DFT results

DFT-r2SCAN run on NbTi3Sb2P2 (P3m1), -1.5% uniaxial strain along [0001] finished: unit-cell edge length a = 3.676 Å, lattice constant c = 12.38 Å, crystallographic density Dx = 6.212 g/cm³, average nearest-neighbor distance = 2.539 Å, shortest P–neighbor distance in the first coordination shell = 2.428 Å, longest P bond length in the first coordination shell = 2.482 Å
DFT-HSE06 run on MnO6SnSr2 (I4/m, no. 87), +2.4% (001) biaxial strain finished: unit-cell edge length a = 5.640 Å, lattice constant c = 7.777 Å, crystallographic density Dx = 5.972 g/cm³, average nearest-neighbor distance = 2.065 Å, shortest O–neighbor distance in the first coordination shell = 1.874 Å, longest O bond length in the first coordination shell = 2.076 Å
DFT-r2SCAN run on FeSi (Pm-3m) finished: unit-cell edge length a = 2.729 Å, crystallographic density Dx = 6.855 g/cm³, average nearest-neighbor distance = 2.364 Å; vs observed: FeSi (P213): density = 6.1 g/cm³; FeSi (Pm-3m): a = 2.77 Å (film, X-ray diffraction)
DFT-r2SCAN run on GeNi2Pt2Si (P4mm, no. 99) finished: unit-cell edge length a = 3.594 Å, lattice constant c = 6.091 Å, crystallographic density Dx = 12.84 g/cm³, average nearest-neighbor distance = 2.343 Å, average bond length from Pt to its 13 closest atoms = 2.810 Å
DFT-HSE06 run on Al2BiP (I-42d, no. 122) finished: unit-cell edge length a = 5.909 Å, lattice constant c = 11.67 Å, crystallographic density Dx = 4.792 g/cm³, average nearest-neighbor distance = 2.478 Å, average bond length from Al to its 2 closest atoms = 2.399 Å
DFT-r2SCAN run on Al4AsInSb4 (R3m, no. 160), under uniaxial strain of +1.5% in the [11-20] direction finished: unit-cell edge length a = 4.353 Å, lattice constant c = 53.23 Å, crystallographic density Dx = 4.433 g/cm³, average nearest-neighbor distance = 2.629 Å, shortest Sb–neighbor distance in the first coordination shell = 2.656 Å, longest Sb bond length in the first coordination shell = 2.820 Å
r2SCAN+D3(BJ) run on Cl4SW (P-1, no. 2) finished: unit-cell edge length a = 6.067 Å, lattice parameter b = 6.922 Å, lattice constant c = 8.200 Å, crystallographic density Dx = 3.816 g/cm³, average nearest-neighbor distance = 2.227 Å, shortest S–neighbor distance in the first coordination shell = 2.082 Å; vs observed: a = 6.092 Å (single crystal, single-crystal X-ray diffraction, on the paper's own axes), density = 3.76 g/cm³ (single crystal, X-ray density, X-ray diffraction)
DFT-r2SCAN run on Nb11Os (Immm, no. 71), at 3 GPa finished: unit-cell edge length a = 4.615 Å, lattice parameter b = 6.531 Å, lattice constant c = 13.77 Å, crystallographic density Dx = 9.701 g/cm³, average nearest-neighbor distance = 2.789 Å, shortest Os–neighbor distance in the first coordination shell = 2.771 Å
DFT-r2SCAN run on La4NiPt3Si4 (C2, no. 5), at 1.5 GPa finished: unit-cell edge length a = 5.984 Å, lattice parameter b = 14.40 Å, lattice constant c = 5.985 Å, crystallographic density Dx = 8.449 g/cm³, average nearest-neighbor distance = 2.630 Å, shortest Pt–neighbor distance in the first coordination shell = 2.442 Å
DFT-r2SCAN run on Ni2GaAl (P63/mmc) finished: unit-cell edge length a = 3.962 Å, lattice constant c = 7.453 Å, crystallographic density Dx = 7.018 g/cm³, average nearest-neighbor distance = 2.407 Å
DFT-HSE06 run on HgSe4SiTl2 (I-42m, no. 121) finished: unit-cell edge length a = 8.134 Å, lattice constant c = 6.786 Å, crystallographic density Dx = 7.051 g/cm³, average nearest-neighbor distance = 2.614 Å, shortest Tl–neighbor distance in the first coordination shell = 3.365 Å, longest Tl bond length in the first coordination shell = 4.067 Å; vs observed: a = 8.003, c = 6.688 Å (tetragonal), density = 7.39 g/cm³ (tetragonal, X-ray density)
DFT-HSE06 run on SrS (R3m) finished: unit-cell edge length a = 4.185 Å, lattice constant c = 21.92 Å, crystallographic density Dx = 3.586 g/cm³, average nearest-neighbor distance = 3.013 Å; vs observed: SrS (NaCl type, Fm-3m): density = 3.7 g/cm³
DFT-r2SCAN run on CuPt4 (I4/m, no. 87) finished: unit-cell edge length a = 6.132 Å, lattice constant c = 3.889 Å, crystallographic density Dx = 19.16 g/cm³, average nearest-neighbor distance = 2.701 Å
r2SCAN+rVV10 run on Sr2MgI6 (C2/m) finished: unit-cell edge length a = 16.03 Å, lattice parameter b = 4.514 Å, lattice constant c = 10.68 Å, crystallographic density Dx = 4.229 g/cm³, average nearest-neighbor distance = 3.089 Å, conventional unit-cell parameter β = 102.2 deg
DFT-r2SCAN run on MgS2Zn (P3m1, no. 156), +2.4% (0001) biaxial strain finished: unit-cell edge length a = 4.000 Å, lattice constant c = 6.264 Å, crystallographic density Dx = 2.943 g/cm³, average nearest-neighbor distance = 2.381 Å, shortest Zn–neighbor distance in the first coordination shell = 2.340 Å, longest Zn bond length in the first coordination shell = 2.412 Å
DFT-r2SCAN run on ZnMoO4 (P21/c), -1.5% biaxial strain in the (001) plane finished: unit-cell edge length a = 5.920 Å, lattice parameter b = 10.09 Å, lattice constant c = 11.88 Å, crystallographic density Dx = 2.422 g/cm³, average nearest-neighbor distance = 1.785 Å, shortest Mo–neighbor distance in the first coordination shell = 1.759 Å; vs observed: unstrained ZnMoO4 (P-1): density = 4.34 g/cm³
DFT-r2SCAN run on IrSc4 (P-1, no. 2) finished: unit-cell edge length a = 3.330 Å, lattice parameter b = 5.940 Å, lattice constant c = 5.941 Å, crystallographic density Dx = 5.705 g/cm³, average nearest-neighbor distance = 2.766 Å, average bond length from Ir to its 8 closest atoms = 2.766 Å
DFT-r2SCAN run on Ca2GeSe4Sn (P2/m, no. 10), -0.75% (001) biaxial strain finished: unit-cell edge length a = 7.183 Å, lattice parameter b = 4.143 Å, lattice constant c = 7.314 Å, crystallographic density Dx = 4.742 g/cm³, average nearest-neighbor distance = 2.932 Å, shortest Ca–neighbor distance in the first coordination shell = 2.921 Å
DFT-HSE06 run on FK (Fm-3m, no. 225), +0.8% (111) biaxial strain finished: unit-cell edge length a = 5.393 Å, crystallographic density Dx = 2.461 g/cm³, average nearest-neighbor distance = 2.696 Å, shortest F–neighbor distance in the first coordination shell = 2.696 Å, longest F bond length in the first coordination shell = 2.696 Å, ε⊥ (normal to the (111) plane) = -0.753 %; vs observed: unstrained FK (Fm-3m): a = 5.35 Å (single crystal); unstrained FK (NaCl type, Fm-3m): density = 2.481 g/cm³ (293 K)
DFT-r2SCAN run on TiSi4C5 (I-4) finished: unit-cell edge length a = 6.996 Å, lattice constant c = 4.445 Å, crystallographic density Dx = 3.362 g/cm³, average nearest-neighbor distance = 1.902 Å
r2SCAN+D3(BJ) run on BiInS6Sb2 (Cm, no. 8) finished: unit-cell edge length a = 18.64 Å, lattice parameter b = 3.879 Å, lattice constant c = 6.830 Å, crystallographic density Dx = 5.143 g/cm³, average nearest-neighbor distance = 2.613 Å, conventional unit-cell parameter β = 96.73 deg
DFT-HSE06 run on AsMg2Sb3 (C2, no. 5) finished: unit-cell edge length a = 9.520 Å, lattice parameter b = 8.680 Å, lattice constant c = 4.900 Å, crystallographic density Dx = 4.642 g/cm³, average nearest-neighbor distance = 2.688 Å, conventional unit-cell parameter β = 120.3 deg
DFT-r2SCAN run on BrClF4HfK2 (Cm, no. 8), at 6 GPa finished: unit-cell edge length a = 11.54 Å, lattice parameter b = 5.952 Å, lattice constant c = 4.623 Å, crystallographic density Dx = 4.693 g/cm³, average nearest-neighbor distance = 2.247 Å, shortest K–neighbor distance in the first coordination shell = 2.615 Å
DFT-HSE06 run on Ag2CaGeS4 (I222, no. 23), under uniaxial strain of +0.75% in the [100] direction finished: unit-cell edge length a = 6.867 Å, lattice parameter b = 7.142 Å, lattice constant c = 7.281 Å, crystallographic density Dx = 4.248 g/cm³, average nearest-neighbor distance = 2.374 Å, shortest Ca–neighbor distance in the first coordination shell = 2.885 Å